DFT results

Crystal	Symmetry	Case	Theory	Remark	Highest zone-center phonon frequency [cm-1]	expt.
Ag<sub>2</sub>CdGeSe<sub>3</sub>Te	Cm, #8	+1.6% biaxial strain in the (010) plane, other dimensions held	GGA-PBEsol	without LO-TO splitting	244	-
CaGe	Cmcm, #63	-1.5% biaxial strain in the (001) plane	r²SCAN	without LO-TO splitting	233	-
Ag<sub>4</sub>InSn	C2/m, #12	on the lattice of AuAg4Sn	PET-OMat-S (machine-learned potential)	without LO-TO splitting	189	-
Hg<sub>3</sub>Mg<sub>2</sub>Se<sub>3</sub>SnTe<sub>3</sub>	Cm, #8	on the lattice of Mg2ZnHg3Se3Te3	HSE	without LO-TO splitting	306	-
YCuSeTe	R-3m	on the lattice of LaCuSeTe	GGA-PBEsol	without LO-TO splitting	180	-
LiIrO2	P-3m1	-	r²SCAN	without LO-TO splitting	517	-
AlSb	P63/mmc	+2% biaxial strain in the (0001) plane, other dimensions held	GGA-PBEsol	without LO-TO splitting	281	unstrained AlSb (F-43m): highest zone-centre phonon = 319 cm⁻¹ (infrared reststrahlen reflectivity)
Be2Zn2TeSe3	Pm	-2% biaxial strain in the (100) plane	r²SCAN	without LO-TO splitting	515	-
Al<sub>3</sub>Pd<sub>2</sub>Sr	P6/mmm, #191	on the lattice of SrCu2Al3	r²SCAN	without LO-TO splitting	409	-
L12 Ir<sub>3</sub>Ti	-	-	vdW-DF3-opt1	without LO-TO splitting	208	-
AlCu<sub>2</sub>InS<sub>3</sub>Se	P1, #1	-	PET-OMAD-S+D3(BJ) (machine-learned potential)	without LO-TO splitting	433	-
Cu<sub>2</sub>GaInTe<sub>4</sub>	I-42m, #121	-	r²SCAN	without LO-TO splitting	214	-